Relaxed structures from a DFT study of α-Ga2O3 (R-3c) with Zr on 3.12% of the Ga sites (1.3×10²¹ cm⁻³); periodic array of neutral dopants, at the undoped r2SCAN lattice

They can include metastable forms, forms that only their symmetry keeps from distorting, and reference structures, such as a clean host or a free molecule. Many lattices were held, and may come from another functional.

A doped cell (31 Ga, 48 O and 1 Zr atoms), relaxed in r2SCAN on the undoped crystal's lattice:
80
Lattice="4.9855 8.6352 0 4.9855 -8.6352 0 -4.9855 -2.8784 -8.9624" pbc="T T T"
Ga 0.008 -8.641 -8.662
Ga -2.499 -4.322 -8.661
Ga 2.495 -4.311 -8.662
Ga 0.002 0 -8.592
O 0.983 -10.08 -7.845
O 0.757 -7.067 -7.835
O -1.51 -5.758 -7.835
O 3.47 -5.75 -7.834
O 0.757 -4.448 -7.834
O -1.739 -2.757 -7.834
O 3.253 -2.746 -7.845
O 0.989 -1.443 -7.843
O -1.741 -0.135 -7.844
O 3.259 -0.131 -7.833
O 0.756 1.576 -7.843
O 0.753 4.188 -7.844
Ga 2.489 -7.194 -7.03
Ga 0.002 -2.884 -7.029
Ga 4.987 -2.879 -7.022
Ga 2.5 1.441 -7.03
Ga 0.002 -5.757 -6.424
Ga -2.497 -1.444 -6.432
Ga 2.501 -1.443 -6.431
Ga 0.001 2.884 -6.432
O 1.746 -8.507 -5.618
O 1.734 -5.876 -5.581
O -0.761 -4.199 -5.579
O 4.241 -4.186 -5.602
O 1.511 -2.872 -5.616
O -0.756 -1.564 -5.615
O 4.229 -1.579 -5.601
O 1.733 0.124 -5.614
O -0.973 1.436 -5.615
O 4.018 1.437 -5.581
O 1.734 2.742 -5.617
O 1.508 5.762 -5.602
Ga 2.514 -4.293 -4.796
Ga 0.001 -0.002 -4.781
Ga 5.001 -0.029 -4.796
Ga 2.464 4.319 -4.797
Ga 2.554 -7.205 -4.228
Ga 4.988 -2.879 -4.183
Ga -0.02 -2.825 -4.227
Ga 2.457 1.391 -4.228
O 3.486 -8.643 -3.371
O 3.236 -5.617 -3.355
O 5.954 -4.313 -3.354
O 1.013 -4.221 -3.386
O 3.262 -2.998 -3.354
O 0.759 -1.298 -3.37
O 5.748 -1.324 -3.353
O 3.493 0.006 -3.354
O 5.814 1.235 -3.389
O 0.746 1.304 -3.37
O 3.152 2.984 -3.388
O 3.249 5.609 -3.353
Zr 4.987 2.877 -2.598
Ga 4.986 -5.769 -2.542
Ga 2.484 -1.433 -2.541
Ga 7.494 -1.435 -2.542
Ga 2.567 -4.276 -1.918
Ga 4.987 -0.086 -1.919
Ga 0.002 0 -1.942
Ga 2.421 4.358 -1.918
O 4.231 -7.064 -1.126
O 4.264 -4.448 -1.107
O 1.728 -2.751 -1.12
O 6.707 -2.721 -1.105
O 3.989 -1.469 -1.105
O 1.74 -0.133 -1.126
O 6.727 -0.121 -1.122
O 4.247 1.521 -1.089
O 1.519 2.869 -1.122
O 6.531 2.915 -1.088
O 4.182 4.197 -1.089
O 4.003 7.195 -1.125
Ga 4.987 -2.88 -0.264
Ga 2.488 1.426 -0.287
Ga 7.493 1.438 -0.285
Ga 4.98 5.768 -0.287
